GaAlN2 [P3m1] was studied in DFT (r2SCAN), where its orientationally averaged electronic relative permittivity εr,∞ equals 4.757, its polarization-averaged long-wavelength refractive index equals 2.181 and its extraordinary minus ordinary refractive index equals 0.032. In the lab, Al0.5Ga0.5N (alloy, P63mc) shows an electronic permittivity of 4.4 (film, in the basal plane, infrared ellipsometry).

Within PBEsol+D3(BJ), the (110) face of chalcopyrite CuInSe2 (t_film = 8.2 Å) (remark: doubtful: it includes the strain energy of another functional's geometry) is found to have a surface energy γ of 0.68 J m-2.

Neutral V_Zn (next to 4 S) in Mg3Zn3S5Se [P3m1] (36-atom supercell, referenced to the pure elements) was studied in PET-OMat-S (machine-learned potential), where its formation energy equals 3.90 eV.

TaNb3N4O4 [Cm] was studied in vdW-DF-cx (remark: doubtful), where its effective mass of electrons equals 1.50 mₑ.

Within PBE+D3(BJ), SnGeS2Se2 [P21/m] is found to have a cell parameter a of 6.305 Å, a lattice constant b of 3.639 Å, a c-axis length of 11.74 Å, a calculated density of 5.098 g/cm^3, a mean distance to the closest neighbouring atom of 2.519 Å and a conventional-cell β of 90.42 °.

Within r2SCAN+D3(BJ), neutral V_In (site 5 of 5) in ordered InAs0.4Sb0.6 [Cm] (30-atom supercell, referenced to the pure elements) (remark: doubtful: it includes the strain energy of another functional's geometry) is found to have a formation energy of 3.04 eV.

Within DFT (PBE), neutral V_N (next to 6 Zr) in Hf2Zr2N3 [R3m] (cell size N_atoms = 28) is found to have a DOS near EF (about ±0.4 eV) of 0.484 states/eV per atom.

The (110) face of CoPd2Ni [Pmmm] (t_film = 4.3 Å) was studied in DFT (PBEsol), where its total magnetic moment per atom equals 0.83 Bohr magnetons per atom.

Within DFT (PBEsol), PtCoO2 [R-3m] is found to have a computed bandgap energy of 0.00 eV. Experiment gives it a band gap of 0 eV (delafossite 3R, metallic, no gap).

Within PET-OMat-S (machine-learned potential), the (010) face of ordered Hf0.5Ti0.5Si2 [Amm2] (t_film = 7.2 Å) is found to have a surface energy γ of 1.85 J m-2.

Within PW91, the (001) surface of rock-salt ScN [Fm-3m] (11.2 Å film) is found to have a workfunction of 3.54 eV.

Hf substituting for Sc in Sc2InN3 [Immm] (1 in 10) was studied in DFT (PBEsol), where its cell parameter a equals 3.216 Å, its lattice constant b equals 4.540 Å, its c-axis length equals 9.610 Å, its average distance from the dopant site to its 6 nearest neighbors equals 2.214 Å and its per-atom volume change ΔV/V0 equals 0.199 %.

Within SevenNet-l3i5 (machine-learned potential), the (010) face of TiGeO4 [Cmmm] (t_film = 6.5 Å) is found to have a surface energy γ of 0.59 J m-2.

Within DFT (PBE), Pb2ZrTiO6 [Pmm2] (remark: doubtful) is found to have a c-axis length of 4.485 Å.

Within rSCAN, the (11-20) face of ordered MgS0.75Te0.25 [P3m1] (t_film = 10.4 Å) is found to have a VBM depth below vacuum of 5.81 eV.

PdCoNi [P3m1] was studied in DFT (PBEsol), where its volume per atom equals 12.0 Å3/atom.

The (11-20) face of InGaNSb [P3m1] (t_film = 3.9 Å) was studied in DFT (LDA) (remark: doubtful: it includes the strain energy of another functional's geometry), where its surface energy γ equals 0.37 J m-2.

Bi_Te in ordered Cd0.5Zn0.5Te [P-4m2] (25% Bi doping) was studied in DFT (PBEsol) (remark: doubtful), where its cell spin magnetic moment equals 0.123 μ_B and its highest spin magnetic moment among all atomic sites equals 0.023 μ_B.

Neutral In_Sc (site 1 of 2) in Sc2In3Al3N8 [Cmm2] (cell size N_atoms = 32) was studied in hybrid DFT (HSE06), where its computed widest band gap in the vicinity of the Fermi level equals 2.499 eV and its computed HOMO-LUMO gap equals 2.499 eV.

Within MACE-MPA-0 (machine-learned potential), the (110) surface of BeCo [Pm-3m] (14.5 Å film) is found to have a surface energy γ of 2.71 J m-2.

The (10-11) face of AuCu4 [R-3m] (t_film = 6.9 Å) was studied in DFT (LDA), where its workfunction equals 5.01 eV.

Neutral V_B in GaBP2 [R3m] (28-atom supercell, referenced to the pure elements) was studied in SevenNet-l3i5 (machine-learned potential), where its formation energy equals -0.84 eV.

Within SCAN, YHf [C2/m] is found to have a DOS near EF (about ±0.4 eV) of 1.110 states/eV per atom.

The (100) face of Co3Ag [Pmmn] (t_film = 4.1 Å) was studied in DFT (PBE), where its workfunction equals 4.70 eV.

The (110) face of L10 PdAu (t_film = 10.0 Å) was studied in DFT (PBEsol) (remark: doubtful), where its DOS near EF (about ±0.2 eV) equals 0.856 states/eV per atom.

MgIn2TiN4 [P-6m2] was studied in PET-OMAD-S (machine-learned potential), where its volume per atom equals 13.2 Å3/atom.

Within DFT (LDA), the (111) surface of PbF2 [Fm-3m] (3.5 Å film) is found to have a computed Eg^dir of 4.243 eV. Experiment gives bulk PbF2 (Fm-3m) a band gap of 5.84 eV (298 K, reflectance).

Within DFT (r2SCAN), ScAlO3 perovskite [Pnma] is found to have a cell parameter a of 5.231 Å, a lattice constant b of 7.206 Å and a c-axis length of 4.938 Å. Measurements on ScAlO3 (Pnma) find a = 5.232, b = 7.205, c = 4.937 Å (283 K, diffraction, on the paper's own axes).

Within PET-OMat-S (machine-learned potential), the (11-20) face of Zn3S2Se [P3m1] (t_film = 7.7 Å) is found to have a surface energy γ of 0.35 J m-2.

Within BLYP+D3, the (010) face of BaGa2As2 [P21/c] (t_film = 19.7 Å) is found to have an E_vac − E_CBM of 2.03 eV.

ordered Rb0.5K0.5Bi2 [I-4m2] was studied in r2SCAN+D3(BJ) (remark: doubtful: it includes the strain energy of another functional's geometry), where its ΔE_mix vs. Fd-3m KBi2 and Fd-3m RbBi2 equals 1.770 meV atom⁻¹.

The (10-10) face of NiZnGa2 [P-3m1] (t_film = 16.7 Å) was studied in DFT (PBEsol), where its workfunction equals 4.23 eV.